| Compound | Space group | Functional | Result | experiment |
|---|---|---|---|---|
| simple cubic P | - | optB86b-vdW | volume 14.7 Å³/atom | P (Cmce): volume 19.03 Å³/atom (293 K, diffraction) |
| cubic BeLi$_2$H$_4$ | #216 | r²SCAN | formation energy -0.14 eV/atom | - |